Simulation summary

InPTeZn in #31 by r2SCAN+rVV10 -> volume 27 A^3/atom
BaSrCu2S3 in Pnma by DFT-r2SCAN -> density 4.76 g/cm3, E$_{hull}$ (compound itself excluded from the hull) 48 meV per atom, crystal binding energy relative to isolated atoms 4.39 eV/atom
iron niobium oxide FeNb$_{15}$O$_{11}$ in #123 by DFT-r2SCAN -> density 7.42 g/cm3, crystal binding energy relative to isolated atoms 6.64 eV/atom, density of states at the Fermi level 0.442 per eV per atom
barium trisulfide in #100 by HSEsol -> volume 24 A^3/atom [measured: BaS3 (P21212): volume = 24.16 Å³/atom (diffraction)]
Zr2C in P-3m1 by DFT-r2SCAN -> volume 17 A^3/atom
copper zinc iodide Cu$_{2}$ZnI$_{4}$ in #121 by derived from r2SCAN and from the RPA on formation and cohesion (on r2SCAN's orbitals) -> formation energy difference (RPA − DFT) -0.10 eV/atom
cobalt hafnium sulfide CoHfS$_{3}$ in #12 by r2SCAN+rVV10 -> volume 21 A^3/atom
Ca2CuNiN2 in P42/mnm by DFT-PBEsol -> formation enthalpy -0.6 eV/atom
arsenic(III) selenide in #12 by r2SCAN+D4 -> volume 25 A^3/atom [measured: As2Se3 (P21/c): volume = 25.62 Å³/atom (diffraction)]
O$_{24}$SiTc$_{7}$ in #221 by DFT-r2SCAN -> volume 13 A^3/atom
NaBiSn2Te4 in P4/mmm, (110) surface by r2SCAN+rVV10 -> γ$_{surf}$ 0.4 J/m²
N$_{3}$SiTa in #29 by DFT-r2SCAN -> density 7.96 g/cm3, E$_{hull}$ (compound itself excluded from the hull) 193 meV per atom, crystal binding energy relative to isolated atoms 6.48 eV/atom
YMoO3 in Pnma by r2SCAN+U -> formation enthalpy -3.0 eV/atom
Na-Cd-Bi compound NaCdBi in #62 by DFT-r2SCAN -> rigidity modulus 12 GPa, E 32 GPa
ordered Cs$_{0.75}$Rb$_{0.25}$Ge$_{0.25}$Si$_{0.75}$ in #218 by DFT-HSE06 -> calculated bandgap 2.0 eV
tin(II) selenide in #198 by vdW-DF3-opt2 -> volume 29 A^3/atom [measured: SnSe (Fm-3m): volume = 27.27 Å³/atom (diffraction)]